Sn<sub>2</sub>SbBr (Amm2, orthorhombic), pressurized to 1.5 GPa by LDA -> calculated bandgap energy 0.0 eV
RuTiAl<sub>2</sub> (Fm-3m, cubic) by r²SCAN -> net magnetic moment μ 0.2 μ_B/atom
ordered In<sub>1.5</sub>Ga<sub>0.5</sub>S<sub>3</sub> (R3, rhombohedral) by revTPSS -> calculated minimum vertical band gap 0.777 eV
HfWC2 (Pmm2) by r²SCAN -> calculated density 13.78 g/cc, ⟨d<sub>NN</sub>⟩ 2.220 Å, lattice parameter a 2.859 Å, unit cell dimension b 3.058 Å, c lattice constant 5.327 Å, average distance from the Hf site to its 6 nearest neighbors 2.338 Å
OsCo (Pm-3m) by LDA -> N(E) within ~0.2 eV of E<sub>F</sub> 1.733 states/eV per atom, ⟨v<sub>F</sub>⟩ 2.961 10⁵ m/s, DOS spin polarization near E<sub>F</sub> -59.83 %, maximum local spin moment 1.094 Bohr magnetons
ordered Hf<sub>0.4</sub>Zr<sub>0.6</sub>N (R-3m, rhombohedral) by r2SCAN+rVV10+SOC -> N(E) within ~0.2 eV of E<sub>F</sub> 0.326 states/eV per atom
ZrTi<sub>5</sub>N<sub>6</sub> (C2/m, monoclinic), -2% (001) biaxial strain by PET-OMat-S (machine-learned potential) -> E<sub>strained</sub> − E<sub>unstrained</sub> 14.26 meV atom⁻¹, mean biaxial stress (tension positive) -11.84 GPa
PtAuNiAl (Pmmm, orthorhombic), pressurized to 9 GPa by CHGNet 0.3.0 (machine-learned potential) -> atomic volume 14 Å³ per atom
GaTe, sheet by PBEsol -> lattice parameter a 4.065 Å, unit cell dimension b 23.46 Å, ⟨d<sub>NN</sub>⟩ 2.545 Å, separation of the outermost nuclei along the surface normal 5.455 Å
BSbO<sub>4</sub> (I-4, tetragonal) by rSCAN -> m<sub>e</sub>* 0.58 mₑ
TaNb<sub>2</sub>CN<sub>2</sub> (P3m1, trigonal), +1.5% (0001) biaxial strain by PBEsol -> N(E) within ~0.2 eV of E<sub>F</sub> 0.411 states/eV per atom, E<sub>strained</sub> − E<sub>unstrained</sub> 10.74 meV atom⁻¹, mean biaxial stress (tension positive) 10.54 GPa
α-potassium hydrogen difluoride by PBE -> lattice parameter a 5.742 Å, c lattice constant 6.907 Å, calculated density 2.278 g/cc, ⟨d<sub>NN</sub>⟩ 1.566 Å, distance from hydrogen to the closest atom in its first coordination shell 1.152 Å, distance from H to its farthest first-shell neighbor 1.152 Å [measured: a = 5.668, c = 6.801 Å (X-ray diffraction), density = 2.37 g/cm³ (α, relative density)]